crystal; space group; case; theory; volume per atom [Å³ per atom]; experiment
PtZnSi; P4/nmm; -; r²SCAN; 16.4; -
Rh3InPb2; P-6m2; -; r²SCAN+rVV10; 20.2; -
GeSi2O6; P3_1; -; r²SCAN; 12.9; -
KGeClF2; P2_1/m; -; GGA-PBE; 24.3; -
Zr8P7; P4332; no spin; r²SCAN; 19.4; -
MnP-type PdGe; Pnma; -; GGA-PBEsol; 15.8; volume 15.75 Å³/atom (diffraction)
rubidium tetrachloropalladate; P4/mmm; -; r²SCAN+rVV10; 31.3; -
MgMnS4; P2_1/c; -; r²SCAN; 18.8; -
PtSnS; Pca2_1; -; r²SCAN; 19.5; -
Pd3In7; Im-3m; -; r²SCAN; 21.4; -
Na3Ag3Sb2; R-3m; -; r²SCAN+rVV10; 25.3; -
Ti2Be2Ge; Cmmm; -; r²SCAN; 12.7; -
LiRhSe2; R-3m; -; r²SCAN; 18.4; -
BaLaFeO4; I4mm; -; r²SCAN; 14.8; -
magnesium metaphosphate; C2; -; r²SCAN; 13.4; -
Mg2PdIn2; P4/mmm; -; r²SCAN+rVV10; 20.1; -
TiS2; R-3m; -; r²SCAN+rVV10; 19.9; TiS2 (C2/m): volume 39.12 Å³/atom (diffraction)
AcTiSi3; P6_3/mmc; -; r²SCAN; 20.4; -
PtRuO4; Cmmm; -; r²SCAN; 10.7; -
LuMnCoB2; I-4m2; -; r²SCAN; 11.1; -
CoSn-type PtTl; -; -; r²SCAN; 21.9; -
CsWO2F3; Imma; -; r²SCAN; 18.5; -
CsRh2As2; I4/mmm; -; GGA-PBEsol; 23.1; -
L21 GdAg2In; -; -; r²SCAN; 21.4; volume 21.12 Å³/atom (diffraction)